Computed values

- LuCo3B2 [#191]: r2SCAN+D4 energy of formation -0.47 eV/atom
- Ti2InC MAX phase: vdW-DF2 energy of formation -0.54 eV/atom
- half-Heusler MnPtSn [F-43m]: revPBE+D3 energy of formation -0.24 eV/atom
- HoPO4 [#141]: HSEsol energy of formation -3.30 eV/atom; vs measured: formation enthalpy -3.406 eV/atom (powder, 298.15 K, oxide-melt solution calorimetry)
- ErAu [Pm-3m]: revTPSS energy of formation -0.83 eV/atom
- Ta2NiS5 [#63]: DFT-PBEsol energy of formation -0.98 eV/atom
- Ba2GdInSe5 [#36]: DFT (LDA) energy of formation -1.67 eV/atom
- Ru2VGe [Fm-3m]: RPBE energy of formation -0.34 eV/atom
- PrLuSe3 [#63]: LAK energy of formation -2.06 eV/atom
- rock-salt RbCl [Fm-3m]: DFT-PBEsol energy of formation -1.98 eV/atom; vs measured: formation enthalpy -430.5 kJ/mol (298 K, thermochemical table)
- Cs2AgInCl6 double perovskite [Fm-3m]: DFT (LDA) energy of formation -1.59 eV/atom
- KAg2PS4 [#121]: DFT-PBEsol energy of formation -0.49 eV/atom
- CaZn2P2 [#164]: DFT-PBEsol energy of formation -0.72 eV/atom
- Li3N [#191]: r2SCAN+rVV10 energy of formation -0.46 eV/atom; vs measured: formation enthalpy -164.6 kJ/mol (298 K)
- NiAs-type PtPb: r2SCAN+rVV10 energy of formation -0.28 eV/atom; vs measured: formation enthalpy -69.39 kJ/mol, or -0.3596 eV/atom (high-temperature direct synthesis calorimetry)
- FeB-type MnB [#62]: revPBE energy of formation -0.49 eV/atom; vs measured: formation enthalpy -75.3 kJ/mol, or -0.39 eV/atom (298 K)